DFT results

Q: What does AM05 give for N2SiZn (P3m1, No. 156) (at p = 3 GPa)?
A: The atomic volume is 10 A^3/atom.

Task: estimate the DFT (PBEsol) result for the barium tin oxide BaSnO2 (P4mm, No. 99).
Answer: G_H 27.23 GPa, VRH Young's modulus 70.14 GPa, elastic stiffness coefficient c11 104.0 GPa, elastic stiffness coefficient c12 84.11 GPa and elastic stiffness coefficient c13 46.66 GPa

Task: estimate the MS2 result for HgMnSeTe (P3m1, No. 156) (remark: not the ground state).
Answer: total magnetic moment per atom 1.2 Bohr magnetons per atom

Q: What does PBEsol+D3(BJ) give for the mercury sulfide HgS (P6_3mc, No. 186) (+2.25% equibiaxial strain in (0001))?
A: The atomic volume is 25 A^3/atom.
In experiments on unstrained HgS (F-43m), the volume is 25.05 Å³/atom (diffraction).